Simulation summary

WMo2S6, two-dimensional structure, under an in-plane biaxial strain of +4.5% by r2SCAN meta-GGA -> m_e* 0.32 m_e
Fe13Ge3 in Pm-3m, No. 221, uniaxially strained by +1.5% along [110] by mBEEF -> total magnetic moment per atom 2.1 μ_B/atom
Ti2Ni6B in Fm-3m, No. 225 by MACE-MPA-0 (machine-learned potential) -> arithmetic mean of the Voigt and Reuss shear moduli 28.13 GPa, Hill Young's modulus E_H 80.34 GPa, stiffness matrix element C11 272.5 GPa, stiffness matrix element C12 143.9 GPa, stiffness matrix element C44 14.94 GPa, Poisson's ratio (Voigt–Reuss–Hill average) 0.428
C16H24Cl2N2O4 in P-1, No. 2 by HSE06+D3 -> mean atomic volume 9 A^3/atom [experiment: volume = 8.71 Å³/atom (100 K, diffraction)]
K2HgSiTe4 in P4/nbm, P-42m order with 100% unlike pairs by r2SCAN+rVV10 (remark: doubtful: it includes the strain energy of another functional's geometry) -> E_form -0.6 eV per atom
Sc3HfCo4 in Pmmm, No. 47, antiferromagnetic order between adjacent (100) planes by DFT (PBEsol) -> mean atomic volume 15 A^3/atom
MgCdSe2 in P4/mmm, No. 123 by HISS -> theoretical band-gap energy 0.7 eV
Co2WGe2 in I4/mmm, No. 139 by HSE06 hybrid DFT -> theoretical band-gap energy 0.0 eV
Cu6InSn in P-6m2 by r2SCAN meta-GGA -> lattice parameter along the a axis 5.500 Å, c-axis length 4.263 Å, mass density 9.144 g cm⁻³, average nearest-neighbour interatomic distance 2.603 Å
V4C3O in R-3m, No. 166 by vdW-DF-C09 -> theoretical band-gap energy 0.0 eV
Sc6SeTe8 in P3m1, +2% biaxial strain in the (0001) plane, other dimensions held by HSE06 hybrid DFT -> theoretical band-gap energy 1.3 eV
Ti2VSi2 in P4/mbm, No. 127, with the lattice vectors of Hf2VSi2 by DFT (PBEsol) -> optical reflectance for 589 nm light 53.16 %, optical constant n at 589 nm 3.335, extinction coefficient at 589 nm 3.112, optical constant n at 193 nm 1.717, extinction coefficient at 193 nm 2.679